{"formula": "Cu₃PSe₂S₂", "sg": "Pmn2₁", "xc": "r2SCAN, of the electrons alone, at long wavelengths", "birefringence": 0.141, "refractive index": 3.186}
{"formula": "lanarkite (Pb₂O(SO₄))", "expt.": "refractive index 1.928 (visible-light mineral optics)", "xc": "r2SCAN0, of the electrons alone, at long wavelengths", "birefringence": 0.089, "refractive index": 1.878}
{"formula": "CaHfBr₆", "sg": "P3̄1m", "xc": "PBE0, of the electrons alone, at long wavelengths", "birefringence": 0.130, "refractive index": 1.588}
{"formula": "pyrochlore Dy₂Sn₂O₇", "xc": "r2SCAN0, of the electrons alone, at long wavelengths", "birefringence": 0.000, "refractive index": 1.915}
{"formula": "monoclinic MgWO₄", "expt.": "refractive index 2.167 (at 1064 nm, greatest principal value, prisms)", "xc": "r2SCAN+U, of the electrons alone, at long wavelengths", "birefringence": 0.206, "refractive index": 2.015}
{"formula": "BaSr₃Zr₄O₁₂", "sg": "P4/mmm", "xc": "r2SCANh, of the electrons alone, at long wavelengths", "birefringence": 0.000, "refractive index": 2.021}
{"formula": "Cu₄Mg₂V₆O₂₁", "sg": "P1", "xc": "HSE06, on the structure from r2SCAN+U, of the electrons alone, at long wavelengths", "birefringence": 0.124, "refractive index": 1.946}
{"formula": "Ge₂SiS₆", "sg": "Ibam", "xc": "r2SCANh, of the electrons alone, at long wavelengths", "birefringence": 0.061, "refractive index": 2.245}
{"formula": "Na₃Bi₂(BO₃)₃", "sg": "P2₁/c", "xc": "r2SCANh, of the electrons alone, at long wavelengths", "birefringence": 0.184, "refractive index": 1.810}
{"formula": "CuAu-I Ga₀.₅Al₀.₅As", "xc": "HSEsol, of the electrons alone, at long wavelengths", "birefringence": 0.001, "refractive index": 3.072}
{"formula": "MgSn₂O₅", "sg": "Cmcm", "xc": "r2SCANh, of the electrons alone, at long wavelengths", "birefringence": 0.034, "refractive index": 1.833}
{"formula": "Gd₂Mo₄O₁₅", "sg": "P1̄", "xc": "HSE06, on the structure from r2SCAN+U, of the electrons alone, at long wavelengths", "birefringence": 0.081, "refractive index": 1.908}
{"formula": "Lu2CdO4", "sg": "Fd-3m", "xc": "r2SCAN0, of the electrons alone, at long wavelengths", "birefringence": 0.000, "refractive index": 1.885}
{"formula": "SrMg2N2", "sg": "P-3m1", "xc": "r2SCANh, of the electrons alone, at long wavelengths", "birefringence": 0.078, "refractive index": 2.254}
{"formula": "cubic ZrOS", "xc": "r2SCANh, of the electrons alone, at long wavelengths", "birefringence": 0.000, "refractive index": 2.579}
{"formula": "In₂MoO₆", "sg": "P321", "xc": "r2SCANh, of the electrons alone, at long wavelengths", "birefringence": 0.072, "refractive index": 2.275}
{"formula": "SrMg₂Ga₂N₄", "sg": "Cm", "xc": "r2SCAN, of the electrons alone, at long wavelengths", "birefringence": 0.046, "refractive index": 2.340}
{"formula": "RbLuZnSe₃", "sg": "Cmcm", "xc": "r2SCANh, of the electrons alone, at long wavelengths", "birefringence": 0.324, "refractive index": 2.191}
{"formula": "rock salt SrO", "expt.": "refractive index 1.87 (rock-salt, at 589 nm)", "xc": "r2SCANh, of the electrons alone, at long wavelengths", "birefringence": 0.000, "refractive index": 1.840}
{"formula": "Pb₂V₃O₉", "sg": "Cc", "xc": "HSE06, on the structure from r2SCAN+U, of the electrons alone, at long wavelengths", "birefringence": 0.101, "refractive index": 2.182}
{"formula": "Hf₂TiO₆", "sg": "P4₂/mnm", "xc": "r2SCANh, of the electrons alone, at long wavelengths", "birefringence": 0.128, "refractive index": 2.193}
{"formula": "Ba₂Ti₃O₈", "sg": "P4bm", "xc": "r2SCAN, of the electrons alone, at long wavelengths", "birefringence": 0.057, "refractive index": 1.887}
{"formula": "MgCr2O4", "sg": "Fd-3m", "expt.": "refractive index 2.08 (at 589 nm)", "xc": "HSE06, on the structure from r2SCAN+U, of the electrons alone, at long wavelengths", "birefringence": 0.000, "refractive index": 1.996}
{"formula": "LiYF₄", "sg": "I4₁/a", "expt.": "refractive index 1.448 (at 1053 nm)", "xc": "r2SCAN0, of the electrons alone, at long wavelengths", "birefringence": 0.025, "refractive index": 1.460}
{"formula": "Ga2SiTe", "sg": "I-42d", "xc": "r2SCANh, of the electrons alone, at long wavelengths", "birefringence": 0.033, "refractive index": 3.380}
{"formula": "ZnBeS₂", "sg": "R3m", "xc": "HSE06+D3, of the electrons alone, at long wavelengths", "birefringence": 0.030, "refractive index": 2.255}
{"formula": "Na₂MnGeO₄", "sg": "Pc", "xc": "HSE06, on the structure from r2SCAN, of the electrons alone, at long wavelengths", "birefringence": 0.025, "refractive index": 1.659}
{"formula": "NaGaO₂", "sg": "R3̄m", "xc": "r2SCANh, of the electrons alone, at long wavelengths", "birefringence": 0.163, "refractive index": 1.785}
{"formula": "SnS2", "sg": "Fd-3m", "expt.": "SnS2 (CdI2 type, P-3m1): size of the birefringence 0.69 (single crystal, at 690 nm); SnS2 (P-3m1): refractive index 2.16 (at 589 nm, least principal value)", "xc": "r2SCAN, of the electrons alone, at long wavelengths", "birefringence": 0.000, "refractive index": 2.539}
{"formula": "palmierite-type Ba₃V₂O₈", "xc": "r2SCAN, of the electrons alone, at long wavelengths", "birefringence": 0.011, "refractive index": 1.918}
{"formula": "Li₂FeInO₄", "sg": "I4̄m2", "xc": "HSE06, on the structure from r2SCAN+U, of the electrons alone, at long wavelengths", "birefringence": 0.081, "refractive index": 2.094}
{"formula": "CaHgSi₂P₄", "sg": "I4̄", "xc": "r2SCANh, of the electrons alone, at long wavelengths", "birefringence": 0.289, "refractive index": 3.169}